Within r²SCAN0, kesterite CZTS (under 4 GPa) is found to have a theoretical minimum direct energy gap of 2.486 eV.
Within PET-MAD-S 1.6 (machine-learned potential), Ba2ZnSeO6 (R-3m) is found to have an elastic stiffness constant C44 of 50.32 GPa, an isotropic Poisson ratio (VRH) of 0.273, a polycrystalline longitudinal sound velocity of 5.554 km s⁻¹, a transverse sound velocity vt of the polycrystalline aggregate of 3.102 km s⁻¹ and a Debye temperature from elastic constants of 435.3 K.
Y2AsSb (P-6m2) was studied in PET-MAD-S 1.6 (machine-learned potential), where its G_Hill equals 45.76 GPa, its VRH-averaged elastic modulus E equals 111.5 GPa, its frequency of the highest optical mode at Γ in the computed cell equals 216.4 cm^-1, its E − E(P63/mmc ordering) equals 33.83 meV atom⁻¹, its isotropic Poisson ratio (VRH) equals 0.218 and its polycrystalline longitudinal sound velocity equals 4.753 km s⁻¹.
LiSc2OsO6 (P2_1/c) was studied in PBEsol, where its magnetic moment equals 0.3 μ_B/atom.
In experiments on CuMoO4 (P-1), a = 4.737, b = 4.872, c = 5.864 Å (crystal structure determination, on the paper's own axes). copper molybdate-III (under biaxial strain of +1% in the (001) plane) was studied in r2SCAN, where its lattice parameter along the a axis equals 4.780 Å, its cell length b equals 4.915 Å, its c-axis length equals 5.815 Å, its crystal density equals 5.510 g/cm³, its mean nearest-neighbor separation equals 1.837 Å and its shortest Cu–X distance (X in the first shell) equals 1.933 Å.
HfZrNi8As4 (Cmmm) (-2% biaxial strain in the (100) plane) was studied in r2SCAN, where its distance from nickel to the furthest atom in its first coordination sphere equals 2.607 Å and its ε⊥ (normal to the (100) plane) equals 2.221 %.
Cd2SnSiAs4 (I-42m) was studied in PET-MAD-S 1.6 (machine-learned potential), where its lowest optical phonon frequency at Γ (imaginary shown as negative) equals 56.69 cm^-1.
RbKAuP (P2_1/m) was studied in HSE06 (remark: doubtful), where its harmonic mean of the directional hole effective masses equals 1.573 mₑ.